DFT results

With HSE06@PBE, we obtain for CsCl-type CsI (space group Pm3̄m) a calculated band gap of 4.68 eV. Experiment gives it a band gap of 6.2 eV.

With PBEsol, we obtain for MoVHfC₂ (space group R3m) (same cell size and shape as TiVMoC₂) a density of states within about 0.2 eV of the Fermi level of 0.321 states/eV per atom, a Drude plasma energy (mean over directions) of 4.227 eV, a Drude plasma energy (in the basal plane) of 4.252 eV, a Drude plasma energy (along c) of 4.177 eV, a resistivity times mean free path, ρλ (mean over directions) of 14.53 10⁻¹⁶ Ω m² and a resistivity times mean free path, ρλ (in the basal plane) of 14.57 10⁻¹⁶ Ω m².

Calculations on Hf4CN2 (space group I4/mmm) with WC yield a density of states within about 0.2 eV of the Fermi level of 0.469 states/eV per atom.

Calculations on VLaBN (space group P4/nmm) with r2SCAN yield a net moment of 0.26 μB/atom.

With PBE, we obtain for cubic TaKO₃ ((001)-plane biaxial strain: -1.2%) a volume of 12.8 Å³/atom. Experiment gives unstrained TaKO3 (Pm-3m) a volume of 12.69 Å³/atom (298 K, diffraction).

With PBEsol, we obtain for cubic ZnS (uniaxial strain ∥ [111]: +1.5%) a bulk modulus of 77 GPa. In the lab, unstrained ZnS (sphalerite, F-43m) shows a bulk modulus of 76.9 GPa.

Calculations on Ru₂La (space group Fd3̄m) (same cell size and shape as LaAl₂) with PBEsol yield a mean distance to the nearest neighbour of 3.014 Å and a mean distance from the Ru site to its 6 nearest neighbours of 2.850 Å.

Calculations on γ-TiAl (space group P4/mmm) (-1.5% biaxial strain in the (001) plane) with PET-MAD-S 1.6 (machine-learned potential) yield an energy relative to the unstrained cell of 3.728 meV/atom and a mean in-plane stress, positive in tension of -2.602 GPa.

Calculations on InPdLi₂ (space group F4̄3m) with PBEsol yield a volume of 15.7 Å³/atom.

Calculations on 3C-SiC (space group F-43m) (+1.8% shear strain between [001] and [110]) with PET-OMAD-S (machine-learned potential) yield a mean lattice thermal conductivity at 300 K of 473.0 W/(m K) and a mean lattice thermal conductivity at 300 K with a single isotope of each element of 551.3 W/(m K). In experiments on unstrained SiC (3C, F-43m), the thermal conductivity is 5 W/(cm K), or 500 W/(m K) (298 K).

Calculations on SrSe (space group Fm3̄m) (same cell size and shape as CaSe) with GW (G₀W₀@PBE) yield a calculated smallest direct gap of 3.547 eV. Experiment gives unstrained SrSe (NaCl type, Fm-3m) a smallest direct gap of 4.47 eV (single crystal, 2 K, direct gap at X point).

With PBEsol, we obtain for Al₂TaW (space group P4/mmm) (same cell size and shape as TiTaAl₂) a resistivity times mean free path, ρλ (in the basal plane) of 7.785 10⁻¹⁶ Ω m² and a resistivity times mean free path, ρλ (along c) of 9.307 10⁻¹⁶ Ω m².